Computed values

With PBEsol+D3, we obtain for CsLiCdTe2 [I-4m2] a bulk elastic modulus of 24 GPa.
With LDA, we obtain for K2P2O5F2 [C2/c] a calculated maximum bandgap in the neighbourhood of the Fermi energy of 4.981 eV and a calculated E_LUMO − E_HOMO of 4.981 eV.
Calculations on the neutral Va_Ti defect in Ca2TiIr3 intermetallic [P6_3/mmc] (36-atom host supercell) with r2SCAN+SOC yield a DOS within ~0.4 eV of EF of 0.679 states/eV per atom.
With r2SCAN, we obtain for the calcium iron iridium oxide Ca2FeIrO6 [C2/m] (remark: not the ground state) a unit-cell parameter a of 9.369 angstrom, a unit-cell parameter b of 5.450 angstrom and a c of 5.497 angstrom.
With PBEsol+SOC, we obtain for vanadium incorporated on the gallium sublattice in delafossite GaCuO2 [R-3m] (14.3% V substitution) (remark: doubtful) a calculated maximum bandgap in the neighbourhood of the Fermi energy of 0.655 eV. Measurements on undoped GaCuO2 (R-3m) find a band gap of 2.55 eV (powder, optical absorption).
With HSE06, we obtain for the (100) facet of strontium iridium nickel oxide Sr2IrNiO6 [I4/m] (10.9 Å slab) (remark: doubtful: it includes the strain energy of another functional's geometry) a surface formation energy of 1.50 J/m2.
With HSE06, we obtain for the Sn_Te defect in beta-TeO3 (1 out of 8) a substitution energy E_sub of 3.02 eV.
With rMS-RPBEl, we obtain for the (0001) facet of WCuAl intermetallic [P3_112] (10.6 Å slab) (remark: doubtful: it includes the strain energy of another functional's geometry) a surface formation energy of 1.73 J/m2.
With PBEsol, we obtain for the neutral Va_Pd defect (next to 1 Co and 11 Pd) in CoPd8 intermetallic [I4/mmm] (supercell size: 27 atoms, chemical potential limit: Pd-rich) an energy of formation of 1.60 eV.
With HSE12s, we obtain for ScIn2AlO6 [C2/m] a calculated maximum bandgap in the neighbourhood of the Fermi energy of 3.693 eV and a calculated E_LUMO − E_HOMO of 3.693 eV.
Calculations on GeBi4Se7 [P-3m1] with PBE0-1/3 yield a calculated maximum bandgap in the neighbourhood of the Fermi energy of 1.928 eV and a calculated E_LUMO − E_HOMO of 1.928 eV.
Calculations on the neutral Va_Sb defect in barium rhodium antimonide Ba6RhSb2 [P31m] (27-atom cell, μi = μi(pure element)) with SevenNet-0 (machine-learned potential) yield an energy of formation of 2.56 eV.
Calculations on the Pd_Ta defect (site 1 of 2) in beta-TaBiO4 (1 out of 4) with r2SCAN+D3(BJ)-ATM yield a calculated maximum bandgap in the neighbourhood of the Fermi energy of 1.221 eV and a calculated E_LUMO − E_HOMO of 0.208 eV. In the lab, undoped TaBiO4 (P-1) shows a band gap of 3.06 eV (powder, UV-vis diffuse reflectance).
Calculations on Sn substituting for Mg in MgLa4Zn [P4/mmm] (1 in 4) with LDA yield a DOS within ~0.4 eV of EF of 1.313 states/eV per atom.
With r2SCAN, we obtain for the (11-20) surface of LaRhGe [P63/mmc] (6.4 Å film) an average nearest-neighbor distance of 2.659 angstrom, a film thickness (nucleus to nucleus) of 4.276 angstrom and a shortest interatomic distance of 2.343 angstrom.
With HSE06+D3(BJ), we obtain for the neutral Sn_S defect (site 1 of 2) in ordered SnS0.5Se1.5 [P3m1] (36-atom cell, μi = μi(pure element)) (remark: doubtful: it includes the strain energy of another functional's geometry) an energy of formation of 1.89 eV.
Calculations on a (001)-oriented PbCs2Cl2Br2 surface [I4/mmm] (8.9 Å slab) with HSE06 yield a VBM depth below vacuum of 5.51 eV.
With HSE06, we obtain for the magnesium chromium sulfide Mg6CrS8 [Fm-3m] a DOS within ~0.4 eV of EF of 0.288 states/eV per atom, a spin polarization P close to the Fermi level of 43.55 % and a highest spin magnetic moment among all atomic sites of 3.002 μ_B.
Calculations on a (010)-oriented film of iridium nickel oxide IrNiO4 (film thickness ca. 12 Å, Miller indices {110} referred to the underlying tetragonal lattice) with vdW-DF-C09 yield a work function of 6.81 eV.
Calculations on the P_S defect in UOS [P4/nmm] (1 out of 8) with optPBE-vdW (remark: doubtful: it includes the strain energy of another functional's geometry) yield a substitution energy E_sub of 1.76 eV.
With PBEsol, we obtain for the (010) facet of CrIr5 intermetallic [Cmmm] (22.7 Å slab) a net magnetization of 0.12 μ_B/atom.
With r2SCAN, we obtain for Ir2PdZn4 intermetallic [I4/mmm] a DOS within ~0.4 eV of EF of 0.232 states/eV per atom.
With r2SCAN, we obtain for the gold indium antimonide Au3In3Sb [R-3] a unit-cell parameter a of 8.363 angstrom, a c of 17.05 angstrom, a volumetric mass density of 10.20 g/cm³, an average nearest-neighbor distance of 2.785 angstrom and a shortest interatomic distance of 2.770 angstrom.
Calculations on CuSbSeTe [C2/m] with OFR2 yield an electron band mass of 0.13 m₀.